{"formula": "RuCo2Sc6", "sg": "Immm", "xc": "r2SCAN meta-GGA", "atomic volume [A^3/atom]": 19}
{"formula": "NaNb2Te4", "sg": "P3m1", "xc": "r2SCAN+rVV10", "atomic volume [A^3/atom]": 27}
{"formula": "Ga6Fe6Er", "sg": "Immm", "xc": "r2SCAN meta-GGA", "atomic volume [A^3/atom]": 14}
{"formula": "B-type scandium oxide", "sg": "C2/m", "xc": "r2SCAN meta-GGA", "atomic volume [A^3/atom]": 11, "observed": "Sc2O3 (Ia-3): volume = 11.89 Å³/atom (296 K, diffraction)"}
{"formula": "HgCu2SiSe3S", "sg": "Cm", "xc": "r2SCAN meta-GGA", "atomic volume [A^3/atom]": 22}
{"formula": "InTiFe2", "sg": "Fm-3m", "xc": "revTPSS", "atomic volume [A^3/atom]": 13}
{"formula": "Tb2Co3Ge5", "sg": "Ibam", "xc": "r2SCAN meta-GGA", "atomic volume [A^3/atom]": 16}
{"formula": "spinel ZnGa2O4", "sg": "Fd-3m", "xc": "r2SCANh", "atomic volume [A^3/atom]": 10}
{"formula": "NdNa3Br6", "sg": "R3", "xc": "r2SCAN+rVV10", "atomic volume [A^3/atom]": 31}
{"formula": "Ir4Sc5Si10", "sg": "P4/mbm", "xc": "r2SCAN meta-GGA", "atomic volume [A^3/atom]": 16}
{"formula": "SnPd2Ba2", "sg": "Immm", "case": "spin-paired calculation", "xc": "r2SCAN meta-GGA", "atomic volume [A^3/atom]": 28}
{"formula": "Ca2InGe2", "sg": "P4/mbm", "xc": "DFT (PBEsol)", "atomic volume [A^3/atom]": 23}
{"formula": "WTe3O12", "sg": "P-1", "xc": "r2SCAN meta-GGA", "atomic volume [A^3/atom]": 12}
{"formula": "ZnErCsSe3", "sg": "Cmcm", "xc": "HSEsol", "atomic volume [A^3/atom]": 29, "observed": "volume = 29.45 Å³/atom (153 K, diffraction)"}
{"formula": "Ga3Fe2Mn4", "sg": "I4/mmm", "xc": "r2SCAN meta-GGA", "atomic volume [A^3/atom]": 14}
{"formula": "NbSr2O4", "sg": "I4/mmm", "xc": "DFT (PBEsol)", "atomic volume [A^3/atom]": 14}
{"formula": "Mo4Gd2O15", "sg": "P21/c", "xc": "r2SCAN+U", "atomic volume [A^3/atom]": 16, "observed": "Mo4Gd2O15 (P-1): volume = 15.09 Å³/atom (296 K, diffraction)"}
{"formula": "Al6Pd5", "sg": "Immm", "xc": "r2SCAN meta-GGA", "atomic volume [A^3/atom]": 15}
{"formula": "RhPtTe3", "sg": "R-3m", "xc": "r2SCAN+rVV10", "atomic volume [A^3/atom]": 24}
{"formula": "CaLaCoNbO6", "sg": "Pc", "xc": "r2SCAN meta-GGA", "atomic volume [A^3/atom]": 12}
{"formula": "Al2Te4O11", "sg": "P21/c", "xc": "HSE06 hybrid DFT", "atomic volume [A^3/atom]": 14}
{"formula": "PdRe", "sg": "P4/mmm", "xc": "r2SCAN meta-GGA", "atomic volume [A^3/atom]": 15}
{"formula": "Pt3Y2Ge5", "sg": "Ibam", "xc": "r2SCAN meta-GGA", "atomic volume [A^3/atom]": 19}
{"formula": "ordered GaSe0.5S0.5", "sg": "P3m1", "xc": "vdW-DF-cx", "atomic volume [A^3/atom]": 27}
{"formula": "Bi2Sb2S3", "sg": "R-3m", "xc": "vdW-DF-cx", "atomic volume [A^3/atom]": 27}
{"formula": "AlPtY4", "sg": "F-43m", "xc": "r2SCAN meta-GGA", "atomic volume [A^3/atom]": 26}
{"formula": "Nd4NiMn3O12", "sg": "P-1", "xc": "r2SCAN+U", "atomic volume [A^3/atom]": 12}
{"formula": "PrRh2H7", "sg": "Cmmm", "xc": "r2SCAN meta-GGA", "atomic volume [A^3/atom]": 9}
{"formula": "CrPO4 (chromium phosphate)", "sg": "Imma", "xc": "r2SCAN+U", "atomic volume [A^3/atom]": 12, "observed": "volume = 11.74 Å³/atom (diffraction)"}
{"formula": "SnNb2O6 (tin niobate)", "sg": "C2/c", "xc": "r2SCAN meta-GGA", "atomic volume [A^3/atom]": 13, "observed": "volume = 12.87 Å³/atom (diffraction)"}
{"formula": "Ga4ZrC4", "sg": "P-3m1", "xc": "r2SCAN meta-GGA", "atomic volume [A^3/atom]": 12}
{"formula": "Pb2Pt", "sg": "Fm-3m", "xc": "r2SCAN meta-GGA", "atomic volume [A^3/atom]": 26}